First-principles data

Crystal & Symmetry & Case & Functional & Remark & Result & measured \\
\hline
TlNaS & #156 & - & DFT (r2SCAN) & - & direction-averaged lattice contribution to the thermal conductivity at 300 K 1.374 W/(m·K); phonon thermal conductivity κ_ph in the plane normal to c at 300 K 1.670 W/(m·K); c-axis lattice thermal conductivity at 300 K 0.781 W/(m·K); average lattice thermal conductivity of the isotopically pure crystal at 300 K 1.375 W/(m·K) & - \\
cubic InN & - & - & DFT (PBEsol) & - & volume per atom 16 A^3/atom & InN (P63mc): volume = 15.39 Å³/atom (diffraction) \\
MoCaSr2O6 & #12 & - & optB86b-vdW & doubtful: it includes the strain energy of another functional's geometry & formation energy per atom -2.9 eV atom⁻¹ & - \\
GaRu3 & #225 & - & RPA@PBEsol & doubtful: it includes the strain energy of another functional's geometry & formation energy per atom 0.1 eV atom⁻¹ & - \\
ZrY2MgN4 & #121 & lattice fixed to that of MgIn2ZrN4 & PBE0 & - & computed E_g 3.6 eV & - \\
ZnCdS2 & #160 & under +3% shear between [0001] and [11-20] & DFT (PBEsol) & - & strain energy E_s 1.197 meV/atom; shear stress 0.586 GPa & - \\
SiGe3S4Se4 & #1 & - & HSE06+D3(BJ) & doubtful & hole effective mass (harmonic mean over directions) 0.863 m0 & - \\
CdZnSSe & #26 & - & DFT (r2SCAN) & - & volume per atom 24 A^3/atom & - \\
Pd2B & #58 & - & DFT (PBEsol) & - & lowest zone-center optical phonon frequency (negative if imaginary) 100.8 1/cm & - \\
SnHfSi2O7 & C2 & - & MACE-MPA-0 (machine-learned potential) & - & G_H 61.12 GPa; Hill Young's modulus E_H 157.7 GPa; maximum zone-centre vibrational frequency of the computational cell 963.5 1/cm; Poisson's ratio (Hill) 0.290; polycrystalline longitudinal sound velocity 6.208 km/s; transverse sound velocity v_t of the polycrystalline aggregate 3.377 km/s & - \\
AlGaBeTe4 & #82 & (001)-plane biaxial strain: +0.8% & GW (G0W0@PBEsol) & - & computed E_g 1.9 eV & - \\
Mo2N & #162 & - & hybrid DFT (HSE06) & - & formation energy per atom -0.2 eV atom⁻¹ & Mo2N (phase not stated): formation enthalpy = -19.5 kcal/mol, or -0.2819 eV/atom (298 K) \\